First-principles data

Cu₃As₂ in #12 by r²SCAN+rVV10 -> mean atomic volume 15.5 Å³ per atom
CuNbO₅C in #4 by r²SCAN+rVV10 -> mean atomic volume 12.5 Å³ per atom
ordered BiSb₁.₅P₁.₅ in #2 by r²SCAN+rVV10 -> mean atomic volume 29.3 Å³ per atom
NbAgO₃ in #15 by DFT-r2SCAN -> mean atomic volume 15.8 Å³ per atom [experiment: NbAgO3 (Pbcm): volume 12.15 Å³/atom (292 K, diffraction)]
rocksalt ScAs in #225 by r²SCAN+rVV10 -> mean atomic volume 20.3 Å³ per atom [experiment: volume 20.39 Å³/atom (diffraction)]
CuPd₄Ni₄ in #139 by DFT-r2SCAN -> mean atomic volume 12.7 Å³ per atom
SrPbSn in P2/m by r²SCAN+rVV10 -> mean atomic volume 33.4 Å³ per atom
SrMgIn2O5 in Pnnm by DFT-r2SCAN -> mean atomic volume 12.7 Å³ per atom
Ra2Ba4Au3Sb3 in Amm2 by r²SCAN+rVV10 -> mean atomic volume 37.2 Å³ per atom
TiGa₂BaO₆ in #160 by DFT-r2SCAN -> mean atomic volume 11.8 Å³ per atom
Fe2OsAl in Pmmm by DFT-r2SCAN -> mean atomic volume 12.9 Å³ per atom
RuNb₂MgSe₆ in #6 by r²SCAN+rVV10 -> mean atomic volume 19.8 Å³ per atom
Be₂Sb₂O₇ in #2 by DFT-r2SCAN -> mean atomic volume 10.2 Å³ per atom
Ga₃FeSc in #221 by DFT-r2SCAN -> mean atomic volume 15.6 Å³ per atom
Mg2ZnTe3 in Cmc21 by DFT-r2SCAN -> mean atomic volume 32.0 Å³ per atom
MoHfZnO₆ in #2 by DFT-r2SCAN -> mean atomic volume 11.5 Å³ per atom
MoTl₂Se₄ in #5 by DFT-r2SCAN -> mean atomic volume 28.6 Å³ per atom
ZrKRb₂SeClF₄ in #44 by DFT-r2SCAN -> mean atomic volume 26.3 Å³ per atom
ZnV₂Si₃ in #123 by DFT-r2SCAN -> mean atomic volume 13.5 Å³ per atom
InCo₂AgTe₆ in #4 by r²SCAN+rVV10 -> mean atomic volume 26.9 Å³ per atom
GeTeS4 in P63/mmc by r²SCAN+rVV10 -> mean atomic volume 21.8 Å³ per atom
Ti2N2S in P-3m1 by DFT-r2SCAN -> mean atomic volume 12.1 Å³ per atom
LaMn3AlN4 in P42/m by DFT-r2SCAN -> mean atomic volume 12.0 Å³ per atom
Fe₈Nb₇Sb₈ in #216 by DFT-r2SCAN -> mean atomic volume 18.2 Å³ per atom
Ni₂TcB₂ in #58 by DFT-r2SCAN -> mean atomic volume 9.2 Å³ per atom
In₈C in #51 by DFT-r2SCAN -> mean atomic volume 24.7 Å³ per atom
PtBiS₃ in #143 by r²SCAN+rVV10 -> mean atomic volume 22.6 Å³ per atom
GaCoO₃ in #12, spin polarisation off by r²SCAN+U -> mean atomic volume 9.8 Å³ per atom
NbCr2C2 in Cmcm by DFT-r2SCAN -> mean atomic volume 11.0 Å³ per atom
FeGa2Al in P42nm by DFT-r2SCAN -> mean atomic volume 15.4 Å³ per atom
GeNb₂O₇ in #62 by r²SCAN+rVV10 -> mean atomic volume 12.2 Å³ per atom
MgAl2O4 in P4122, no spin by DFT-HSE06 -> mean atomic volume 9.2 Å³ per atom [experiment: MgAl2O4 (Fd-3m): volume 9.87 Å³/atom (diffraction)]